At the GGA-PBE level, CoNi3Si8 in R-3m shows a density of states N(E) averaged over approximately E_F ± 0.4 eV of 0.228 states/eV per atom. At the GGA-PBE level, TiNb5C3N3 in Cm (-2.4% biaxial strain in the (010) plane) shows a computed bandgap energy of 0.00 eV. According to r²SCAN, ordered PtNiGe0.5Si1.5 in Pm, No. 6 (+1.5% [010] uniaxial strain, lateral dimensions fixed) has a density of states N(E) averaged over approximately E_F ± 0.2 eV of 0.224 states/eV per atom. According to rSCAN, In2Ga in P-62m has a computed bandgap energy of 0.00 eV. According to GGA-PBEsol, Sn2SiGe3 in Cm (+1% uniaxial strain along [010]) has a cell volume per atom of 26.0 Å³ per atom. According to SevenNet-l3i5 (machine-learned potential), ordered Cs0.5K0.5SnI3 in P4/mmm, No. 123 has a cell volume per atom of 49.2 Å³ per atom. At the mBJ level, ordered InGa0.5Al0.5O3 in R3, No. 146 (ε_[0001] = -1%, uniaxial) shows a computed min. direct gap of 4.174 eV. According to GGA-PBEsol, NaO3F in P213, No. 198 has an ε_s of 6.5. According to GGA-PBE, an ultrathin sheet of ordered Hf0.5Zr0.5AsBr has a WF of 4.87 eV. At the r²SCAN level, an ultrathin sheet of vanadium ditelluride shows a maximum site-projected spin moment of 1.633 μB. According to r²SCAN, ordered W0.125Mo0.875N in Cm, No. 8 (9 GPa) has a density of states N(E) averaged over approximately E_F ± 0.4 eV of 0.374 states/eV per atom. According to GGA-PBEsol, niobium(V) oxide in Pbam, No. 55 has a cell volume per atom of 17.2 Å³ per atom. Experiment gives Nb2O5 (C2/c) a volume of 11.91 Å³/atom (diffraction). According to r²SCAN, ordered CdS0.25Se0.25Te0.5 in Pm, No. 6 has a mean radius of the first coordination shell around the cadmium site of 3.102 Å. According to PBEsol+U, ilmenite-type MnNiO3 has a computed bandgap energy of 1.76 eV. Experimentally, MnNiO3 (rhombohedral, R-3) has a band gap of 2.2 eV (nanostructure, UV-visible absorption). According to HSE06@PBE, ordered Ga0.5Al1.5O3 in R3, No. 146 ((0001) in-plane biaxial strain of +2.4%, no out-of-plane cell relaxation) has a computed bandgap energy of 5.64 eV. When Ga0.5Al1.5O3 (alloy, R-3c) is measured, the band gap is 7.88 eV (film, XPS energy-loss onset). According to GGA-PBE, bismuth selenochloride in Pnma, No. 62 (6 GPa) has a cell volume per atom of 25.5 Å³ per atom. According to GGA-PBEsol, PtCoOSe in R3m (+2.25% uniaxial strain along [1-100]) has an average Fermi velocity of 2.978 10⁵ m/s. At the r²SCAN level, AgCo2Al3 in P2/m shows a ⟨d_NN⟩ (Co site, 12-fold coordination) of 2.640 Å. According to EAM (force field), FePtNi6 in P4/mmm, No. 123 (ε_[001] = +0.75%, uniaxial) has a cell volume per atom of 11.2 Å³ per atom. At the PBE0@PBE level, NbNO in I41md, No. 109 (8 GPa) shows a computed bandgap energy of 3.01 eV. As measured, NbNO (P21/c) has a band gap of 2.1 eV (film). According to HSE, SbVS4 in P-6m2, No. 187 (constrained to the SbNbS4 lattice) has a magnetization M of 0.24 Bohr magnetons per atom. At the EAM (force field) level, body-centered cubic silver shows a total energy with respect to the face-centered cubic phase of 36.81 meV per atom. At the PET-MAD-S 1.6 (machine-learned potential) level, LaZn3Si2 in P6/mmm, No. 191 shows an incompressibility of 85 GPa. At the GGA-PBEsol level, cubic zirconium nitride shows a Θ_D (elastic) of 678.1 K, a c11 of 481.1 GPa, a c12 of 218.5 GPa, a c13 of 110.5 GPa, a c33 of 585.5 GPa and a c44 of 119.2 GPa. As measured, it has a Debye temperature of 515 K (B1, calorimetric, computed per mole of metal atoms, not per mole of all atoms, low-temperature specific heat), a C11 of 471 GPa (295 K, neutron scattering), a C12 of 88 GPa (rock salt) and a C44 of 138 GPa (295 K, neutron scattering).